DFT-r2SCAN run on W2RuSi3 (space group P21, no. 4) finished: density = 10.99 g/cm³, energy relative to competing phases = 112 meV per atom, cohesive energy per atom = 6.31 eV per atom, DOS at EF = 0.36 per eV per atom
RPA, on the same equation run on Tc3Rh (space group P63/mmc) finished: energy released on reaction with solid S (RPA) = 0.93 eV per S atom
HSE06+D3 run on YTaF8 (space group P21, no. 4) finished: calculated bandgap = 8.24 eV
r2SCAN+rVV10 run on ZnSnWSe5 (space group P1, no. 1) finished: ΔEf = -0.56 eV per atom
DFT-r2SCAN run on AlPO4 (space group P21/c, no. 14) finished: shear modulus of elasticity = 37 GPa, modulus of elasticity = 91 GPa [experiment: AlPO4 (berlinite, P3121): shear modulus = 33 GPa (298 K, isotropic average, constant electric field)]
DFT-r2SCAN run on TiMoMn2Si2 (space group Pmc21, no. 26) finished: cell volume per atom = 13.4 Å3/atom
DFT-r2SCAN run on Pt4Ga7 (space group Fd-3m, no. 227) finished: cell volume per atom = 18.5 Å3/atom
DFT-r2SCAN run on Ru3O4 (space group P2/m) finished: largest atom-resolved magnetic moment = 0.72 μB, Js = 0.01 T, absolute spin polarisation at the Fermi level = 3 %
DFT-r2SCAN run on YZrMnB6 (space group Pbam, no. 55) finished: ΔEf = -0.79 eV per atom
r2SCANh run on MgScHfTiO6 (space group R3, no. 146) finished: calculated lowest direct bandgap = 2.02 eV, density = 5.79 g/cm³, energy relative to competing phases = 37 meV per atom
DFT-r2SCAN run on Mn6CoIr2 (space group C2/m, no. 12) finished: net magnetic moment μ = 0.00 μB per atom
the learned potential PET-MAD, at its own relaxed structure and not DFT's run on Sc2Si2N4Se (space group Pnma) finished: mean atomic volume of the MLFF-optimized structure = 14.26 Å3/atom, formation energy ΔEf with structures relaxed and evaluated by a machine-learned interatomic potential = -1.513 eV per atom, ΔE_MLIP vs. competing phases (all phases MLIP-relaxed) = 165 meV per atom
DFT-r2SCAN run on Cu3VO6 (space group P-1, no. 2) finished: density = 5.03 g/cm³, energy relative to competing phases = 60 meV per atom, cohesive energy per atom = 4.63 eV per atom
r2SCAN+rVV10 run on Ag3SbO3 (space group P-3, no. 147) finished: density = 7.90 g/cm³, energy relative to competing phases = 31 meV per atom, cohesive energy per atom = 3.80 eV per atom, DOS at EF = 0.09 per eV per atom
DFT-r2SCAN run on Ti2Ga3 (space group P4/m, no. 83), NM calculation finished: ΔEf = -0.51 eV per atom
r2SCAN+rVV10 run on Be4P2S (space group P42/nmc, no. 137) finished: net magnetic moment μ = 0.00 μB per atom
r2SCAN+U run on ZrV2O6 (space group Pbca, no. 61) finished: net magnetic moment μ = 0.00 μB per atom
DFT-r2SCAN run on TaIr (space group P4/mmm, no. 123) finished: cell volume per atom = 15.8 Å3/atom [experiment: TaIr (Pmma): volume = 15.47 Å³/atom (diffraction)]
r2SCAN+rVV10 run on (102)-oriented Ca2ZrS4 surface (space group Pnma, no. 62) finished: γ_surf = 0.92 J/m2
r2SCAN+rVV10 run on MgSnSe (space group Cmcm, no. 63) finished: ΔEf = -0.90 eV per atom
DFT-r2SCAN run on (312)-oriented tetragonal Fe2B surface (space group I4/mcm, no. 140) finished: γ_surf = 2.73 J/m2
DFT-r2SCAN run on Ni3Al4Ge3 (space group Im-3m) finished: ΔEf = -0.18 eV per atom
DFT-r2SCAN run on CaAl2HfO6 (space group P4/mmm) finished: ΔEf = -3.20 eV per atom
PBEsol+DMFT at 600 K with a fixed double counting, paramagnetic run on LiMgPdSn-type VCoRuSi, double counting: fixed, bands: pbesol, kelvin: 600 finished: paramagnetic DMFT band gap = 0.0 eV, max. long-lived local moment mz (DMFT, PM phase) = 1.05 μB, maximum DMFT instantaneous local moment √⟨m_z²⟩ = 1.83 μB